Simulation summary

compound  space group  system  functional  remark  result  experimental value
rutile tin dioxide  P42/mnm, #136  -  r2SCAN  without LO-TO splitting  maximum zone-center phonon frequency (no LO-TO splitting) 765 cm-1  highest zone-centre phonon = 777 cm⁻¹ (rutile, single crystal, B2g mode)
CoCl2  P-3m1  -  LDA  without LO-TO splitting  maximum zone-center phonon frequency (no LO-TO splitting) 275 cm-1  -
Ge3Si  P3m1, #156  -  PBE  -  computed band gap 0.26 eV  -
zincblende indium phosphide  -  +1% biaxial strain in the (001) plane, other dimensions held  GLLB-SC  -  computed band gap 0.98 eV  unstrained InP (sphalerite, F-43m): band gap = 1.35 eV (at Γ)
ZrMn4Al8  I4/mmm  -  BLYP  -  volume 14.8 Å^3/atom  -
Mg3MnO4 (magnesium manganese oxide)  C2/m, #12  +1.5% uniaxial strain along [001]  PBEsol  -  lattice parameter a 9.999 Å; b 2.987 Å; lattice parameter c 5.312 Å; density 4.079 g/cm3; average nearest-neighbour interatomic distance 2.111 Å; minimum distance from Mg to its nearest neighbors 2.089 Å  -
HfTaSe4 (hafnium tantalum selenide)  -  two-dimensional structure  PBE  -  E_vac − EF 4.83 eV  -
Mg-Ni compound Mg4Ni3  C2/m, #12  -3% biaxial strain in the (001) plane  MACE-MPA-0 (machine-learned potential)  -  E(ε) − E(0) 4.531 meV atom⁻¹; average in-plane stress (tensile positive) -1.218 GPa  -
CoNbS4 (cobalt niobium sulfide)  -  two-dimensional structure, +1.5% uniaxial strain along a shortest lattice vector  r2SCAN  -  conduction band minimum below the vacuum level 5.34 eV  -
Fe-Co-Pt-Ni compound FeCo3PtNi3  P-4m2, #115  -0.8% uniaxial strain along [001]  PBEsol  -  lattice parameter a 3.585 Å; lattice parameter c 6.919 Å; density 11.28 g/cm3; average nearest-neighbour interatomic distance 2.470 Å; minimum distance from Pt to its nearest neighbors 2.532 Å; largest Pt–ligand distance in the first coordination shell 2.535 Å  -
tantalum dihydride (TaH2)  Fm-3m, #225  -  r2SCAN  -  density of states within about 0.2 eV of the Fermi energy 0.348 states/eV per atom; average electron speed at the Fermi level 5.594 10⁵ m/s  -
AuBiNb2O6 (gold bismuth niobium oxide)  Pmm2, #25  -4.5% biaxial strain in the (100) plane, other dimensions held  PBEsol  -  E(ε) − E(0) 38.28 meV atom⁻¹; average in-plane stress (tensile positive) -11.49 GPa  -
NbVSi2 (niobium vanadium silicide)  Immm, #71  -  r2SCAN  -  density of states within about 0.2 eV of the Fermi energy 0.568 states/eV per atom; average electron speed at the Fermi level 5.749 10⁵ m/s  -
B4NP3  R3m, #160  -  r2SCAN  -  directional harmonic mean hole mass ⟨1/mh*⟩⁻¹ 0.308 mₑ  -
SnMgSeTe  P4/mmm, #123  +1.5% uniaxial strain along [110]  LDA  -  volume 26.1 Å^3/atom  -
HfSiC2  P-6m2, #187  -  LDA  -  volume 12.6 Å^3/atom  -
Mo2W2SeTe7  Pm, #6  -2% biaxial strain in the (001) plane  rev-vdW-DF2  -  density of states within about 0.4 eV of the Fermi energy 0.282 states/eV per atom  -
GeSi2N4  Pm  -0.8% biaxial strain in the (100) plane  PBEsol  -  computed minimum direct band gap 3.437 eV  -
tetragonal barium titanate  P4mm, #99  -1.5% biaxial strain in the (001) plane  HSE06  -  computed band gap 3.39 eV  unstrained BaTiO3 (P4mm): band gap = 3.1 eV (powder, diffuse reflectance)
Ta3VS8 (tantalum vanadium sulfide)  P3m1, #156  -  PBE+D3(BJ)  -  volume 17.9 Å^3/atom  -
SiGe  Pm, #6  +1.6% uniaxial strain along [010]  optB86b-vdW  -  E(ε) − E(0) 2.448 meV atom⁻¹; axial stress under uniaxial loading (tensile positive) 2.221 GPa  -
silicon-III  -  -  GFN1-xTB (tight binding)  -  volume 20.2 Å^3/atom  volume = 18.26 Å³/atom (diffraction)
Ti-Ru-Ir-Al compound TiRuIrAl  P4mm, #99  +3% uniaxial strain along [001]  PBE  -  lowest optical phonon frequency at Γ (imaginary shown as negative) 131.4 cm-1  -
SnGeSi2O8  Immm  -  PBE  -  computed minimum direct band gap 2.515 eV  -